{"compound": "rhombohedral NaHF2", "space_group": "R-3m", "method": "SevenNet-l3i5 (machine-learned potential)", "E_f [eV atom⁻¹]": -2.3, "measured": "formation enthalpy = -920.5 kJ/mol, or -2.385 eV/atom (298.15 K, evaluated thermochemical table)"}
{"compound": "cubic CaMgFeH6", "space_group": "F-43m", "system": "biaxially strained by -1.5% in the (110) plane", "method": "SevenNet-0 (machine-learned potential)", "lowest Γ-point phonon frequency excluding acoustic modes (imaginary reported as negative) [cm⁻¹]": -311.4}
{"compound": "Cu2MnSn", "space_group": "Ama2", "system": "+1.5% uniaxial strain along [100], other dimensions held", "method": "PBEsol", "remark": "not the ground state", "calculated E_gap [eV]": 0.0}
{"compound": "trigonal CdZnSSe", "space_group": "P3m1", "method": "SevenNet-0 (machine-learned potential)", "remark": "without LO-TO splitting", "highest-frequency Γ mode without LO–TO splitting [cm⁻¹]": 261}
{"compound": "rhombohedral Cu3TeS3Cl", "space_group": "R3m", "method": "PBEsol", "average volume per atom [A^3/atom]": 19, "measured": "volume = 20.34 Å³/atom (293 K, diffraction)"}
{"compound": "orthorhombic BiAs3Se2Te4", "space_group": "Imm2", "method": "PBE", "density of states within about 0.2 eV of the Fermi energy [states/eV per atom]": 0.560}
{"compound": "hcp Nb", "space_group": "P63/mmc", "method": "PBE", "average volume per atom [A^3/atom]": 19, "measured": "Nb (Im-3m): volume = 18.07 Å³/atom (diffraction)"}
{"compound": "monoclinic TiNbAs2Cl2", "space_group": "P2/m", "method": "SevenNet-l3i5 (machine-learned potential)", "bulk elastic modulus [GPa]": 18}
{"compound": "orthorhombic Fe2Cu5Al", "space_group": "Pbam", "method": "PBE", "lattice constant a [Å]": 5.187, "b lattice parameter [Å]": 10.38, "lattice constant c [Å]": 3.642}
{"compound": "rock-salt SrO", "space_group": "Fm-3m", "system": "at 2 GPa", "method": "r2SCAN", "melting point [K]": 3028, "measured": "SrO (B1, Fm-3m) at ambient pressure: melting point = 2665 °C, or 2938 K"}
{"compound": "HfZrVN3", "space_group": "P3m1", "method": "LDA", "remark": "doubtful", "density of states within about 0.2 eV of the Fermi energy [states/eV per atom]": 0.513}
{"compound": "Al2PAs", "space_group": "P-4m2", "method": "PBEsol", "remark": "without LO-TO splitting", "highest-frequency Γ mode without LO–TO splitting [cm⁻¹]": 413}
{"compound": "YNi2Si2", "space_group": "I4/mmm", "system": "+2% uniaxial strain along [001]", "method": "PBE", "calculated E_gap [eV]": 0.0}
{"compound": "monoclinic InGaP2", "space_group": "Cm", "system": "at a pressure of 0.5 GPa", "method": "GFN1-xTB (tight binding)", "average volume per atom [A^3/atom]": 24}
{"compound": "tetragonal AgCdSb3", "space_group": "I4mm", "method": "PET-OMat-S (machine-learned potential)", "remark": "doubtful: it includes the strain energy of another functional's geometry", "E_f [eV atom⁻¹]": 0.1}
{"compound": "trigonal In2Ga4As5Sb", "space_group": "P3m1", "system": "ε_[11-20] = -2%, uniaxial", "method": "SCAN", "calculated E_gap [eV]": 0.0}
{"compound": "InScNP", "space_group": "P3m1", "system": "+2.25% biaxial strain in the (0001) plane, other dimensions held", "method": "PBE", "calculated lowest direct bandgap [eV]": 1.182}
{"compound": "LiLa2RuO6", "space_group": "P21/c", "system": "+1.5% uniaxial strain along [010]", "method": "PBE", "remark": "not the ground state", "average volume per atom [A^3/atom]": 13, "measured": "unstrained LiLa2RuO6 (P21/c): volume = 12.20 Å³/atom (diffraction)"}
{"compound": "rocksalt EuO", "system": "ε_[111] = +1%, uniaxial", "method": "HSE06", "max. atomic spin moment m_s [μB]": 6.707, "measured": "unstrained EuO (rock salt, Fm-3m): ordered moment = 6.9 μB (for Eu)"}
{"compound": "orthorhombic GeSi3O8", "space_group": "Immm", "system": "+4.5% [010]/[100] shear strain", "method": "rigid-ion Morse (force field)", "E_strain [meV/atom]": 9.607, "shear stress σ_s [GPa]": 7.977}
{"compound": "cubic SbNa3", "space_group": "Fm-3m", "method": "PBE+D3(BJ)", "E_f [eV atom⁻¹]": -0.5, "measured": "SbNa3 (P63/mmc): formation enthalpy = -212.5 kJ/mol (solution calorimetry in 1 M HCl)"}
{"compound": "hexagonal ReSSe", "space_group": "P63mc", "system": "at a pressure of 3 GPa", "method": "LDA", "remark": "doubtful: the k-mesh, or the interpolation on it, may be too coarse", "density of states within about 0.2 eV of the Fermi energy [states/eV per atom]": 0.681}
{"compound": "rhombohedral Mg4Sn2SiGeO12", "space_group": "R3", "method": "rigid-ion Morse (force field)", "average volume per atom [A^3/atom]": 10}
{"compound": "rhombohedral Co3NiAl4", "space_group": "R3", "system": "ε_[11-20] = -1%, uniaxial", "method": "PBE", "average volume per atom [A^3/atom]": 12}
{"compound": "Ba2SnTiO6", "space_group": "P4/mmm", "system": "-0.5% biaxial strain in the (110) plane", "method": "CHGNet 0.3.0 (machine-learned potential)", "E_strain [meV/atom]": 0.617, "mean in-plane stress (negative in compression) [GPa]": -1.415}
{"compound": "cubic perovskite YAlO3", "system": "at a pressure of 10 GPa", "method": "MACE-MPA-0+D3(BJ) (machine-learned potential)", "average volume per atom [A^3/atom]": 10, "measured": "YAlO3 (P63/mmc) at ambient pressure: volume = 12.34 Å³/atom (diffraction)"}
{"compound": "hexagonal BN", "space_group": "P-6m2", "system": "initially P-6m2", "method": "HSE06", "calculated lowest direct bandgap [eV]": 5.839, "measured": "BN (hexagonal (layered), P63/mmc): smallest direct gap = 6.42 eV (film, 300 K, photocurrent excitation spectroscopy)"}
{"compound": "rhombohedral W3Ta3Co7", "space_group": "R3m", "method": "PBEsol", "average volume per atom [A^3/atom]": 13}
{"compound": "tetragonal LaLuAl2O6", "space_group": "P4/mmm", "system": "at a pressure of 3 GPa", "method": "rSCAN", "calculated E_gap [eV]": 3.7}
{"compound": "trigonal La2YScO6", "space_group": "P3m1", "method": "SCAN", "hole conductivity effective mass (directional harmonic mean) [m₀]": 2.850}
{"compound": "orthorhombic TiSiO4", "space_group": "Cmmm", "method": "MACE-MPA-0 (machine-learned potential)", "remark": "without LO-TO splitting", "highest-frequency Γ mode without LO–TO splitting [cm⁻¹]": 833}
{"compound": "trigonal CdHgZn2S4", "space_group": "P3m1", "method": "PBE", "remark": "without LO-TO splitting", "highest-frequency Γ mode without LO–TO splitting [cm⁻¹]": 320}